Be2 Hg5 Te7 in Cm, neutral missing mercury atom (site 4 of 5), 42 atoms/cell
functional: LDA
remark: doubtful
net spin magnetization integrated over the cell: 0.151 μB
largest atomic spin magnetic moment: 0.009 μB

Co1 Ga1 La3 S7 in P6₃, neutral copper in an interstitial position, 24 atoms/cell
functional: r²SCAN+rVV10
net spin magnetization integrated over the cell: 5 μB
largest atomic spin magnetic moment: 2.276 μB

Pt2 Sc3 Sn3 (10-10) surface in P-62m, d_slab = 19.3 Å
functional: SOGGA
E_vac − E_F: 3.8 eV

Mo3 Nb2 Ta1 (010) surface in Cmmm, d_slab = 6.9 Å
functional: PET-OMat-S (machine-learned potential)
surface energy per unit area: 2.5 J/m²

Ni1 Ti2 W1 in P4/mmm
functional: HSE
remark: doubtful: it includes the strain energy of another functional's geometry
enthalpy of formation: -0.2 eV/atom

In3 P1 Sb2 in P3m1, neutral missing indium atom (site 5 of 6), 36 atoms/cell
functional: MS0
computed HOMO-LUMO energy gap ΔE_HL: 0.000 eV

ordered InTe₀.₅Se₀.₅ in P-3m1, freestanding sheet, 2 ML
functional: HSE06+D3
electron affinity: 4.4 eV

Bi1 Cu1 P2 Se6 in R-3, freestanding sheet, 1 layer thick
functional: vdW-DF3-opt2
computed band gap: 1.4 eV
observed: bulk Bi1 Cu1 P2 Se6 (P-31c): band gap 1.2 eV (powder, 295 K, diffuse reflectance)